First-principles data

## PbSn(BO3)2 (R-3)
hybrid DFT (HSE06) results
calculated band gap: 4.91 eV

## LiTaO3 (Pnma)
DFT (r2SCAN) results
incompressibility: 88 GPa
experiment: LiTaO3 (trigonal, R3c): bulk modulus 126.36 GPa (298 K, adiabatic, Hill average of single-crystal elastic constants)

## HgF$_2$ (No. 225)
DFT (r2SCAN) results
V/N: 14.2 A^3/atom
experiment: volume 14.17 Å³/atom (diffraction)

## Ba2Au17 (R-3m), no spin
r2SCAN+rVV10 results
formation enthalpy: -0.30 eV per atom

## L12 Pt$_3$Ti (No. 221)
DFT (r2SCAN) results
modulus of elasticity in shear: 117 GPa
modulus of elasticity in tension: 306 GPa

## alpha-Cu$_2$BaS$_2$
hybrid DFT (HSE06) results
hole Fermi surface complexity factor (HSE06): 1.3
HSE06 hole effective mass along the lightest direction: 0.35 m₀
HSE06 hole effective mass along the heaviest direction: 1.60 m₀
minimum vertical separation between the two highest valence bands near the VBM (HSE06): 0.15 eV
assured valence-band Fermi surface complexity factor N$_v$*K* from HSE06: 1.3
assured valence-band density of states effective mass at the HSE06 level: 0.84 m₀

## orthorhombic NiGe (Pnma), (001) surface, no spin
DFT (r2SCAN) results
vacuum work function: 4.56 eV

## Sn$_4$Cu$_4$Pr$_3$ (No. 71), (121) surface plane
DFT (r2SCAN) results
vacuum work function: 3.74 eV

## TcCr$_7$N$_{16}$ (No. 187)
DFT (r2SCAN) results
formation enthalpy: -0.28 eV per atom

## AlGaCu$_2$Se$_4$ (No. 82)
hybrid DFT (HSE06) results
calculated minimum vertical gap between the valence and conduction bands: 1.83 eV
calculated electronic band gap E$_g$ with SOC included: 1.77 eV
experiment: CuAl0.5Ga0.5Se2 (alloy): band gap 2.21 eV (single crystal, 10 K, from A exciton series, wavelength-modulated reflectivity)

## Nb$_2$Te$_2$Se (No. 12)
r2SCAN+rVV10 results
modulus of elasticity in shear: 45 GPa
modulus of elasticity in tension: 111 GPa

## NaLaCu2P2 (P-3m1), (0001) surface
RPBE results
remark: relaxed again to a volume 9% larger than its try's
RPBE adsorption energy of CO: -0.50 eV

## ZrGa$_4$O$_8$ (No. 12), (20$\bar{1}$) surface plane
DFT (r2SCAN) results
ionization potential: 7.99 eV

## Cd$_2$Y$_{13}$ (No. 2)
r2SCAN+rVV10 results
calculated density: 4.93 g/cm³
decomposition energy ΔE$_d$ (compound minus competing phases): 61 meV/atom
cohesion energy: 3.99 eV per atom
DOS at the Fermi level: 1.00 per eV per atom

## Bi$_4$O$_7$ (No. 2), neutral bismuth vacancy defect, Bi-rich chemical potentials
DFT (r2SCAN) results
E$_f$: 5.12 eV

## IrPrI (No. 164)
r2SCAN+rVV10 results
modulus of elasticity in shear: 18 GPa
modulus of elasticity in tension: 47 GPa

## Zn3In2F8 (R-3m)
DFT (r2SCAN) results
incompressibility: 15 GPa

## rutile HfO$_2$ (No. 136)
DFT (r2SCAN) results
formation enthalpy: -3.76 eV per atom
experiment: HfO2 (monoclinic, P21/c): formation enthalpy -1144.7 kJ/mol, or -3.9547 eV/atom (298 K)

## W$_2$DyCsO$_8$ (No. 13)
hybrid DFT (HSE06) results
remark: 4f levels left out
calculated minimum vertical gap between the valence and conduction bands: 5.34 eV
calculated electronic band gap E$_g$ with SOC included: 5.26 eV

## BaSiP$_2$ (No. 122)
r2SCAN+rVV10 results
formation enthalpy: -0.86 eV per atom

## TlZrF5 (P21/c)
DFT (r2SCAN) results
V/N: 15.0 A^3/atom
experiment: volume 15.10 Å³/atom (diffraction)

## monazite-type LaAsO$_4$ (No. 14), neutral oxygen vacancy defect, O-rich chemical potentials
DFT (r2SCAN) results
E$_f$: 2.64 eV

## Na2CuAs (Cmcm)
r2SCAN+rVV10 results
calculated density: 3.78 g/cm³
decomposition energy ΔE$_d$ (compound minus competing phases): -29 meV/atom
cohesion energy: 2.82 eV per atom

## ZrNiAu (Pnma)
DFT (r2SCAN) results
V/N: 16.5 A^3/atom